Compound & Symmetry & System & Functional & Remark & IP [eV] & experiment \\
\hline
Nb2SeS3Br4 & Cm & sheet, 2 layers & r²SCAN+rVV10 & - & 5.78 & - \\
Sr$_{2}$MgB$_{2}$O$_{6}$ & C2/m & (100) facet, 12.0 Å film & DFT (PBEsol) & - & 4.44 & - \\
TiSiC$_{2}$ & P3m1 & (11-20) facet, 4.9 Å film & DFT (PBEsol) & - & 4.31 & - \\
hexagonal sodium antimonide & - & (0001) facet, 4.8 Å film & DFT (PBE) & - & 2.77 & Na3Sb (P63/mmc): ionisation energy = 3.1 eV (film, effective photoemission threshold of photocathode) \\
2H-tungsten disulfide & - & 2D sheet, 3 layers & DFT-LDA & - & 5.37 & WS2 (R3m): ionisation energy = 5.74 eV (film, 1 layer) \\
InGa5P3As3 & P31m & (10-10) surface, 18.1 Å film & PW91 & - & 5.00 & - \\
boron phosphide & P6$_{3}$/mmc & 2D sheet, 2 layers & vdW-DF-cx & - & 5.30 & - \\
InGaPAs & Pm & (010) facet, 10.2 Å film & DFT (PBEsol) & - & 5.07 & - \\
chromium tribromide & R-3 & 2D sheet, 1 layer & HSE06 hybrid DFT & - & 7.51 & - \\
cadmium iodide & - & 2D sheet & rSCAN & - & 6.78 & - \\
LiSbO$_{2}$ & P4mm & 2D sheet, 2 layers & HSE06@PBE & doubtful & 5.55 & - \\
BiSbSe$_{2}$Te & R-3m & 2D sheet, 1 layer & PBE+D3(BJ) & - & 5.56 & - \\
germanium & - & (001) facet, 10.0 Å film, hydrogen-capped & r²SCAN+rVV10 & - & 4.87 & - \\
orthorhombic cesium lead bromide & - & (010) facet, 9.1 Å film & HSE06 hybrid DFT & - & 6.50 & CsPbBr3 (orthorhombic perovskite, Pnma): ionisation energy = 5.61 eV (film, UPS) \\
cubic gallium nitride & - & (110) facet, 6.4 Å film & HSE06@PBE & - & 6.65 & GaN (P63mc): ionisation energy = 7.5 eV (p-type; sum of electron affinity and band gap) \\
α-LiGaO2 & R-3m & (11-20) surface, 8.7 Å film & DFT (PBEsol) & - & 5.99 & - \\
MoSTe & R3m & 2D sheet, 1 layer & RPBE & doubtful & 4.35 & - \\
InGaTe$_{5}$ & I-4 & (100) facet, 4.0 Å film & DFT-LDA & doubtful: the cell's symmetry or starting geometry may have kept it from a lower structure & 5.10 & - \\
zinc-blende InSb & F-43m & (110) surface, 11.7 Å film & DFT (PBE) & - & 4.54 & ionisation energy = 4.77 eV (single crystal, (110) face, photoelectric threshold) \\
cesium hexachlorogermanate & Fm-3m & (111) facet, 5.9 Å film & revPBE & - & 6.50 & - \\
Ga$_{6}$Te$_{3}$SeS$_{2}$ & - & 2D sheet & DFT (PBEsol) & doubtful & 5.36 & - \\
MgCdTe$_{2}$ & P3m1 & (11-20) facet, 4.5 Å film & DFT-LDA & - & 5.97 & - \\
In$_{3}$Ga$_{2}$P$_{5}$ & I-4m2 & (100) facet, 4.1 Å film & PBE+D3 & - & 5.48 & - \\
GeSn$_{2}$N$_{4}$ & P2$_{1}$/m & (010) facet, 6.6 Å film & RPBE & - & 5.54 & - \\